Simulation summary

PET-OMat-S (machine-learned potential) gives wurtzite boron nitride a mean atomic volume of 6.0 Å3/atom. Experiment gives BN (F-43m) a volume of 5.91 Å³/atom (diffraction).